ordered Rb₀.₈Cs₀.₂H (R3̄m, no. 166) by r2SCAN meta-GGA -> calculated band gap E_g 3.04 eV
WMo2Pt2 (I4mm) by EAM (force field) (remark: doubtful: it relaxed to a cell whose proportions differ from the given one's by over 8%) -> lowest optical-branch frequency at the BZ center (negative for an imaginary mode) 86.64 cm-1
Ta-Pd compound TaPd₈ (I4/mmm, no. 139) by r²SCAN+rVV10 -> E_f -0.34 eV/atom
Fe-Cd-Al-Ga compound FeCd₂Al₃Ga₃ (P6̄2m, no. 189) by r2SCAN meta-GGA -> magnetic moment per atom 0.15 μ_B/atom
cobalt nickel silicide CoNiSi (Pnma, no. 62), at 5 GPa by DFT (PBEsol) -> density of states within about 0.4 eV of the Fermi energy 0.768 states/eV per atom
gold tin indium antimonide AuSn₄InSb₄ (P2, no. 3), at 3 GPa by MGGAC -> density of states within about 0.2 eV of the Fermi energy 0.447 states/eV per atom
In₃Se₂S (P3m1, no. 156) by PET-OMat-S+D3(BJ) (machine-learned potential) -> single-crystal elastic constant C44 7.47 GPa, ν (Hill average) 0.280
Mg₃HgSTe₃ (R3m, no. 160) by MACE-MPA-0 (machine-learned potential) -> lowest optical-branch frequency at the BZ center (negative for an imaginary mode) 25.11 cm-1
tantalum manganese phosphide TaMn₂P₂ (I4/mmm, no. 139) by SevenNet-l3i5 (machine-learned potential) (remark: doubtful: it relaxed to a cell whose proportions differ from the given one's by over 8%; without LO-TO splitting) -> top zone-centre optical mode 441 cm-1
Fe-Co-Ni compound Fe₆CoNi (P6̄m2, no. 187) by MACE-MPA-0 (machine-learned potential) -> E_f 0.10 eV/atom
SbGaSe2Te (R3m), at 4 GPa by rev-vdW-DF2 (remark: doubtful: the average over energy may be far from the value at the Fermi level itself, and can even change the other way) -> density of states within about 0.2 eV of the Fermi energy 0.304 states/eV per atom
AgGaP2Se6 (P-31c), +0.5% biaxial strain in the (0001) plane by CHGNet 0.3.0+D3(BJ) (machine-learned potential) -> mean atomic volume 21.8 Å^3/atom; vs lab value: unstrained AgGaP2Se6 (P-31c): volume 23.44 Å³/atom (diffraction)
titanium vanadium nitride TiVN₂ (R3̄m, no. 166), -1.5% biaxial strain in the (0001) plane by PBEsol+DMFT -> max. long-lived d moment (PM state) 0.626 μ_B, largest instantaneous d-electron local moment 1.881 μ_B, quasiparticle mass renormalisation 1.645
Pb3Ge5Se2Te6 (Cm), +1% uniaxial strain along [100] by r2SCAN meta-GGA -> mean atomic volume 30.0 Å^3/atom
AgCNS (C2/c, no. 15), -1.5% uniaxial strain along [100] by DFT (PBEsol) (remark: doubtful: it relaxed to a cell whose proportions differ from the given one's by over 8%) -> directionally averaged hole effective mass (harmonic mean) 1.047 m₀, energy difference ΔE with respect to the unstrained lattice 0.127 meV atom⁻¹, uniaxial stress σ (positive in tension) -0.088 GPa
Cr-Ni-Sn compound Cr₂NiSn₃ (Cmmm, no. 65) by DFT (PBEsol) (remark: doubtful) -> spin polarisation near the Fermi level -11.35 %
Pd-Cu compound PdCu₅ (P6̄2m, no. 189) by PET-MAD-S 1.6 (machine-learned potential) -> single-crystal elastic constant C44 45.28 GPa, ν (Hill average) 0.328, aggregate compressional wave velocity V_P 4.572 km s⁻¹, transverse acoustic velocity v_T in polycrystalline form 2.313 km s⁻¹, Debye characteristic temperature from elastic data 336.0 K
lanthanum bromide LaBr₃ (P6₃/mmc, no. 194) by r2SCAN meta-GGA -> mean atomic volume 29.3 Å^3/atom; vs lab value: LaBr3 (P63/m): volume 30.98 Å³/atom (diffraction)
KLiNb2O6 (Amm2) by r2SCAN meta-GGA -> effective mass of electrons 0.58 m₀
BiNi₂SbAs₂ (P2₁, no. 4), on the lattice of Pt2BiSbAs2 by r2SCAN meta-GGA -> calculated band gap E_g 0.00 eV
calcium lead chloride Ca₂PbCl₆ (P3̄1m, no. 162), +1.5% biaxial strain in the (0001) plane by PET-OMAD-S+D3(BJ) (machine-learned potential) -> mean atomic volume 27.1 Å^3/atom
Sr2CuN2O8 (C2/m) by DFT-LDA (remark: doubtful: it includes the strain energy of another functional's geometry) -> E_f -1.50 eV/atom
PbCdZn2Se4 (P3m1) by MACE-MPA-0 (machine-learned potential) -> E_f -0.58 eV/atom
W-Mo compound WMo₁₁ (Immm, no. 71), +3.6% shear strain between [001] and [010] by PET-MAD-S 1.6 (machine-learned potential) -> energy difference ΔE with respect to the unstrained lattice 6.376 meV atom⁻¹, stress in shear 3.583 GPa